According to PBEsol, Co2C (space group Pnnm) (-2.4% uniaxial strain along [100]) has a density of states within about 0.2 eV of the Fermi energy of 0.876 states/eV per atom, an E$_{strain}$ of 3.564 meV atom⁻¹ and a uniaxial stress (tension positive) of -5.402 GPa.
At the PBEsol level, Fe6Co4MnNi (space group C2/m) shows a ΔH$_f$ of 0.04 eV atom⁻¹.
According to LDA, fcc gold ((111) plane strained biaxially by -3%) has a density of states within about 0.2 eV of the Fermi energy of 0.274 states/eV per atom, a mean Fermi speed of 13.74 10⁵ m/s, an intraband plasma frequency ω$_p$ (isotropic average) of 9.150 eV, an intraband plasma energy for polarisation parallel to the basal plane of 9.251 eV, a Drude plasma energy ħω_p along the c axis of 8.945 eV and a ⟨ρλ⟩ (orientational average) of 8.149 10⁻¹⁶ Ω m². In experiments on unstrained Au (Fm-3m), the plasma energy is 8.6 eV (Drude model), the plasma energy is 9.02 eV (Drude fit to measurements, epsilon infinity taken as 1) and the plasma energy is 9.1 eV (Drude model parameter).
At the PBEsol level, orthorhombic Al$_3$As$_2$N (space group Cmc2$_1$) shows a compression modulus of 102 GPa.
At the SevenNet-0 (machine-learned potential) level, hexagonal Hf$_6$PtAl$_2$ (space group P-62m) shows a wavenumber of the lowest-lying optical phonon at the Brillouin zone centre (negative if imaginary) of 48.69 cm^-1.
At the DSH level, rhombohedral Sc$_2$SbAsO$_6$ (space group R3m) shows a theoretical min. direct gap of 6.309 eV.
According to DD-r2SCANH, TiO2 (space group C2/m) has a theoretical min. direct gap of 4.667 eV. As measured, TiO2 (anatase, I41/amd) has a smallest direct gap of 3.98 eV (experiment quoted from earlier work).
At the PET-OMAD-S (machine-learned potential) level, stannite Cu2CdGeSe4 (space group I-42m) (-3.6% biaxial strain in the (001) plane) (remark: without LO-TO splitting) shows a highest phonon wavenumber at q = 0 (without LO–TO splitting) of 268 cm^-1. In the lab, unstrained Cu2CdGeSe4 (Pmn21) shows a highest zone-centre phonon of 277 cm⁻¹ (powder, 295 K, micro-Raman).
At the TM level, MgHgSe2 (space group I-42d) (-1% uniaxial strain along [001]) shows an E$_{strain}$ of 0.175 meV atom⁻¹ and a uniaxial stress (tension positive) of -0.199 GPa.
According to HSE06, tetragonal In$_4$SnS$_3$ (space group I4/mmm) (keeping the In$_4$GeS$_3$ lattice) has a wavenumber of the lowest-lying optical phonon at the Brillouin zone centre (negative if imaginary) of 25.68 cm^-1.
At the PBEsol level, NiAs-type SnCu (space group P63/mmc) (+4.5% shear strain between [0001] and [11-20]) shows a density of states within about 0.2 eV of the Fermi energy of 0.334 states/eV per atom, a mean Fermi speed of 11.33 10⁵ m/s, an E$_{strain}$ of 6.262 meV atom⁻¹ and a τ$_{shear}$ of 2.467 GPa.
According to EAM (force field), tetragonal Ti$_2$MoCu (space group P4/mmm) (remark: doubtful: it relaxed to a cell whose proportions differ from the given one's by over 8%) has an average volume per atom of 15.8 Å³ per atom.